cubic ordered Ga0.75Al0.25N (#215) by DFT-PBEsol => cell parameter a 4.466 Å, volumetric mass density 5.446 g/cm^3, mean NN distance 1.915 Å, shortest bond length from N to its first coordination sphere 1.895 Å, longest N bond length in the first coordination shell 1.947 Å
CdSb4 (P21/c) by DFT-PBE => mean density of states in a window of roughly ±0.2 eV centred on EF 0.087 states/eV per atom
cubic TiMoCo4 (#216), +0.5% uniaxial strain along [111] by MACE-MPA-0 (machine-learned potential) => E_strain 0.175 meV atom⁻¹, stress along the uniaxial loading direction (positive for tension) 0.955 GPa
ZrTiSe4 (I-4m2), -1.5% uniaxial strain along [100] by DFT-PBEsol => cell volume per atom 23.3 Å³ per atom; vs experimental value: unstrained ZrTiSe4 (P2/m): volume 23.13 Å³/atom (diffraction)
CuScF4 (R-3m) by DFT-PBEsol (remark: doubtful) => hole conductivity effective mass (directional harmonic mean) 4.667 m_0
rocksalt CsF (#225) by DFT-PBE => computed minimum vertical band gap 5.769 eV
orthorhombic Co2Ni3Si10 (#71), +2% biaxial strain in the (001) plane, other dimensions held by DFT-r2SCAN => computed band gap 0.00 eV
macedonite (PbTiO3), +4.5% uniaxial strain along [110], other dimensions held by r2SCANh => computed band gap 2.74 eV
Na4SnO4 (P-1), +2% uniaxial strain along [001], other dimensions held by DFT-PBE => computed minimum vertical band gap 2.096 eV
anatase-type ZrO2 (I41/amd) by mBJ => computed minimum vertical band gap 5.084 eV; vs experimental value: ZrO2 (monoclinic, P21/c): smallest direct gap 5.3 eV (electron energy loss spectroscopy)
trigonal ordered MoS0.5Se1.5 (#156) by DFT (LDA) => cell volume per atom 18.7 Å³ per atom
hexagonal NbMoS2Se2 (#187) by DFT (LDA) => mean density of states in a window of roughly ±0.2 eV centred on EF 0.485 states/eV per atom